DFT results

Task: estimate the DFT (PBEsol) result for tetragonal barium hafnium sulfide BaHfS₃ [P4mm].
Answer: formation enthalpy -1.87 eV atom⁻¹

Q: What does r2SCAN+rVV10 give for cubic TiHfLaKO₆ [F-43m] (under 6 GPa pressure) (remark: doubtful)?
A: The orientationally averaged effective hole mass (harmonic average) is 1.257 mₑ.

Q: What does PET-OMat-S (machine-learned potential) give for cubic praseodymium nickel titanium oxide Pr₂NiTiO₆ [Fm-3m]?
A: The lowest zone-center optical phonon frequency (negative if imaginary) is -251.1 cm⁻¹.

Q: What does SevenNet-0 (machine-learned potential) give for orthorhombic SbNbO₄ [Cmmm]?
A: The volume per atom is 13.9 Å^3/atom.
When SbNbO4 (Pna21) is measured, the volume is 13.47 Å³/atom (diffraction).

Task: estimate the DFT (PBE) result for gamma-AlTi.
Answer: near-Fermi-level density of states (DOS, window half-width ≈ 0.2 eV) 0.888 states/eV per atom, Fermi-surface average of vF 3.714 10⁵ m/s and ΔE (vs. P-6m2 phase) -156.9 meV per atom

Q: What does r2SCAN meta-GGA give for tetragonal gold thallium telluride AuTlTe₂ [I-4m2]?
A: The lowest zone-center optical phonon frequency (negative if imaginary) is 32.53 cm⁻¹.

Task: estimate the PBE+D3(BJ) result for orthorhombic bismuth selenide Bi₂Se₃ [Pnma] (under biaxial strain of -3% in the (010) plane).
Answer: distance from bismuth to the furthest atom in its first coordination sphere 3.340 Å and relative change in the (010) interplanar spacing 2.488 %

Q: What does HSE06@PBE give for monoclinic gallium aluminum phosphide GaAl₅P₆ [Cm]?
A: The computed Eg is 2.56 eV.

Q: What does HSE06 hybrid DFT give for orthorhombic RbK₃SeTe₄ [Imm2] (under biaxial strain of -1.5% in the (001) plane)?
A: The computed lowest direct bandgap is 1.170 eV.

Q: What does DFT (PBE) give for CuPt-ordered Ga₂PAs [R3m] (+1.5% [0001] uniaxial strain) (remark: without LO-TO splitting)?
A: The highest-frequency Γ mode without LO–TO splitting is 328 cm⁻¹.

Q: What does DFT-LDA give for orthorhombic lead aluminum niobium oxide Pb₂AlNbO₆ [Pmm2]?
A: The distance from aluminum to the furthest atom in its first coordination sphere is 2.004 Å.

Task: estimate the DFT-LDA result for rhombohedral GeBi₂Se₄ [R-3m].
Answer: volume per atom 24.3 Å^3/atom

Task: estimate the r2SCAN meta-GGA result for tetragonal lead strontium tantalum oxide PbSrTa₂O₆ [P4/mmm].
Answer: D_calc 9.459 g/cm3, mean distance to the closest neighbouring atom 2.180 Å, a-axis lattice constant 4.037 Å, c-axis lattice parameter 8.109 Å and mean distance d_avg of the 12 nearest atoms from the Pb site 2.896 Å

Task: estimate the DFT (PBE) result for tetragonal hafnium titanium sulfide HfTiS₄ [P-4m2] (under 4 GPa pressure).
Answer: volume per atom 18.7 Å^3/atom

Task: estimate the DFT (PBE) result for kalsilite (AlKSiO₄) [P6₃] (under biaxial strain of -1% in the (0001) plane).
Answer: strain energy Es 0.988 meV per atom and half-trace of the in-plane stress tensor (compression negative) -1.117 GPa

Q: What does revPBE+D3(BJ) give for cubic BiLi₃?
A: The volume per atom is 16.9 Å^3/atom.